compound & space group & case & functional & theoretical bandgap [eV] & expt. \\
\hline
Ge$_{5}$Si$_{7}$ & P3m1 & - & HSE06@PBE & 0.8 & - \\
Al$_{5}$P$_{3}$As$_{2}$ & I$\bar{4}$m2 & on the lattice of Ga5P3As2 & LAK & 2.2 & - \\
NiAsSe3 & C2/m & -3.6% biaxial strain in the (001) plane & rev-vdW-DF2 & 0.0 & - \\
Y$_{4}$MgZnSe$_{8}$ & F$\bar{4}$3m & at 0.5 GPa & PBE0@PBE & 2.3 & - \\
Nb$_{3}$CN$_{2}$ & P$\bar{6}$m2 & -4.5% biaxial strain in the (0001) plane & revPBE & 0.0 & - \\
Cu$_{2}$GaScO$_{4}$ & P$\bar{3}$m1 & on the lattice of Cu2GaAlO4 & LDA (VWN) & 1.5 & - \\
Mn$_{2}$NiCu & R3m & +3.6% shear strain between [0001] and [11-20] & DFT (r2SCAN) & 0.0 & - \\
Mo$_{2}$Rh$_{3}$ & P$\bar{3}$m1 & at 15 GPa & WC & 0.0 & - \\
InTi$_{2}$N MAX phase & - & - & DFT (PBE) & 0.0 & band gap 0 eV (Cr2AlC type, a metal, no gap) \\
InAl$_{3}$P$_{2}$As$_{2}$ & Pmm2 & +1.6% uniaxial strain along [100] & DFT-LDA & 1.2 & - \\
argutite (GeO$_{2}$) & - & -1.2% biaxial strain in the (001) plane & HSE06@PBE & 3.6 & unstrained GeO2 (rutile, P42/mnm): band gap 4.68 eV (10 K, optical absorption) \\
MoW$_{2}$NbC$_{4}$ & Pmm2 & on the lattice of CrW2NbC4 & DFT (PBE) & 0.0 & - \\
zinc-blende CdS & - & - & PBE+U & 1.0 & band gap 2.4 eV (zincblende, 300 K, direct) \\
ScGaAl$_{2}$O$_{6}$ & R3 & +4.5% biaxial strain in the (0001) plane & GW (G0W0 from PBE) & 5.0 & - \\
TaMoSe$_{4}$ & Pmmn & -1.5% biaxial strain in the (010) plane & PBE+D3(BJ) & 0.0 & - \\
orthorhombic CsPbCl$_{3}$ & Pnma & - & DFT-LDA & 3.1 & - \\
ZnSiN$_{2}$ & P3m1 & -1% uniaxial strain along [0001] & GW (G0W0 from LDA) & 2.1 & - \\
PbSnSSe & R3m & +6.75% shear strain between [1-100] and [0001] & TASK & 0.8 & - \\
MoSTe & Cm & +1.5% uniaxial strain along [001] & GW (G0W0 from PBEsol) & 0.9 & - \\
Cd$_{2}$In$_{3}$GaO$_{8}$ & R$\bar{3}$m & +1.6% biaxial strain in the (0001) plane & HSE06@PBE & 2.2 & - \\
Ga3AlSb4 & Amm2 & - & HSE06@PBE & 1.0 & - \\
InGa$_{2}$Al$_{2}$P$_{5}$ & Imm2 & -2.4% biaxial strain in the (010) plane & DFT-LDA & 0.9 & - \\
Ni$_{2}$OSI$_{2}$ & Pmm2 & +3.6% shear strain between [010] and [001] & DFT-LDA & 0.0 & - \\
Li$_{3}$AsO$_{4}$ & I4/mmm & on the lattice of Li3TaO4 & hybrid DFT (HSE06) & 3.1 & - \\